{"formula": "As1 Hf4 Sb1", "sg": "Cmcm, no. 63", "xc": "r²SCAN", "theoretical bandgap [eV]": 0.00}
{"formula": "Mg2Zn3S5", "sg": "I-4m2", "case": "(100) surface, 5.8 Å film", "xc": "r²SCAN", "theoretical bandgap [eV]": 2.77}
{"formula": "K1 Li1 O1(001) slab", "sg": "Cmce, no. 64", "case": "d_slab = 9.6 Å", "xc": "HSEsol", "theoretical bandgap [eV]": 3.22}
{"formula": "C1 Mo2 Si1(112̄0) slab", "sg": "P6̄m2, no. 187", "case": "d_slab = 5.9 Å", "xc": "HSE06", "theoretical bandgap [eV]": 0.00}
{"formula": "As2 Au1 Pd1 Sr1", "case": "thin film exposing the (100) face, around 9 Å in thickness, indices relative to the ordered structure's axes, outermost Au exchanged for Ag", "xc": "HISS+SOC", "theoretical bandgap [eV]": 0.00}
{"formula": "AuCuSn3", "sg": "P-1", "xc": "HSEsol", "theoretical bandgap [eV]": 0.00}
{"formula": "SrCu2AsSb", "sg": "P4/nmm", "xc": "PBEsol", "theoretical bandgap [eV]": 0.00}
{"formula": "SrNi2Ge", "sg": "R-3m", "case": "(10-10) surface, 9.4 Å film", "xc": "r²SCAN", "theoretical bandgap [eV]": 0.00}
{"formula": "TiPd8", "sg": "I4/mmm", "case": "(001) surface, 5.8 Å film", "xc": "MS-PBEl", "theoretical bandgap [eV]": 0.00}
{"formula": "La3 Sb2 Sn1(010) slab", "sg": "Immm, no. 71", "case": "d_slab = 9.7 Å", "xc": "HSE06", "theoretical bandgap [eV]": 0.00}
{"formula": "La2 Pt1 Se1(112̄0) slab", "sg": "P6₃/mmc, no. 194", "case": "d_slab = 4.1 Å", "xc": "HSE06", "theoretical bandgap [eV]": 0.36}
{"formula": "As2 Ga1 K2 Na1", "case": "thin film exposing the (010) face, thickness ≈ 7 Å", "xc": "HSE06", "theoretical bandgap [eV]": 1.27}
{"formula": "Br1 Cl4 Na5(110) slab", "sg": "C2/m, no. 12", "case": "d_slab = 15.1 Å", "xc": "PBEsol", "theoretical bandgap [eV]": 4.31}
{"formula": "Al1 Sb2 Y6(101̄0) slab", "sg": "P6̄2m, no. 189", "case": "d_slab = 7.1 Å", "xc": "HSEsol", "theoretical bandgap [eV]": 0.00}
{"formula": "Al3 Pd2 Pt1 Zr3", "sg": "P6̄2m, no. 189", "xc": "OFR2", "theoretical bandgap [eV]": 0.00}
{"formula": "Cu2 Pd5 Ti1(100) slab", "sg": "I4/mmm, no. 139", "case": "d_slab = 7.9 Å", "xc": "HSE06", "theoretical bandgap [eV]": 0.00}
{"formula": "Al1 Ga1 In1 P3", "sg": "Cm, no. 8", "xc": "HSE06", "theoretical bandgap [eV]": 1.21}
{"formula": "Se4 Ti3", "sg": "C2/m, no. 12", "expt.": "band gap = 0 eV (metallic, no gap)", "xc": "HISS", "theoretical bandgap [eV]": 0.00}
{"formula": "Zr3C2N", "case": "(10-10) film, about 8 Å thick ({211} on the underlying cubic axes), with B for the outermost C", "xc": "HSE06", "theoretical bandgap [eV]": 0.00}
{"formula": "Ni3Sn2Sb", "sg": "Cmcm", "case": "(110) surface, 11.8 Å film", "xc": "HSEsol", "theoretical bandgap [eV]": 0.00}
{"formula": "α-lead dioxide(010) slab", "case": "d_slab = 8.9 Å", "expt.": "bulk PbO2 (β, P42/mnm): optical gap = 1.7 eV", "xc": "GAM", "theoretical bandgap [eV]": 0.30}
{"formula": "Ag1 Bi1 S1 Te1(100) slab", "sg": "P4/nmm, no. 129", "case": "d_slab = 9.4 Å", "xc": "r²SCAN+SOC", "theoretical bandgap [eV]": 0.48}
{"formula": "F4 La2 S2 Sr1(100) slab", "sg": "I4/mmm, no. 139", "case": "d_slab = 6.0 Å", "xc": "HISS", "theoretical bandgap [eV]": 2.68}
{"formula": "Hf2 Ru1", "sg": "I4/mmm, no. 139", "xc": "LAK", "theoretical bandgap [eV]": 0.00}
{"formula": "Au3 Cu1 In1(001) slab", "sg": "P2₁/c, no. 14", "case": "d_slab = 16.6 Å", "xc": "HISS", "theoretical bandgap [eV]": 0.00}
{"formula": "Ba3 Sr1(001) slab", "sg": "Cmcm, no. 63", "case": "d_slab = 6.8 Å", "xc": "r²SCAN", "theoretical bandgap [eV]": 0.00}
{"formula": "Mg3 O4 Zn1(010) slab", "sg": "Cm, no. 8", "case": "d_slab = 6.6 Å", "xc": "HISS", "theoretical bandgap [eV]": 4.95}
{"formula": "HfNiAl", "sg": "P-62m", "xc": "r²SCAN", "theoretical bandgap [eV]": 0.00}
{"formula": "Nb2PtAl3", "sg": "P63/mmc", "xc": "HSE06", "theoretical bandgap [eV]": 0.00}
{"formula": "Ag2 Ca2 Ge2 La1(112̄0) slab", "sg": "R3̄m, no. 166", "case": "d_slab = 4.6 Å", "xc": "r²SCAN+SOC", "theoretical bandgap [eV]": 0.00}
{"formula": "Hf5 In3", "case": "thin film exposing the (110) face, approx. thickness: 11 Å, orientation: {100} (parent cubic basis)", "xc": "HSE06", "theoretical bandgap [eV]": 0.00}
{"formula": "Ca2 Cs3 H8 Rb1", "sg": "Amm2, no. 38", "xc": "HSE06", "theoretical bandgap [eV]": 4.01}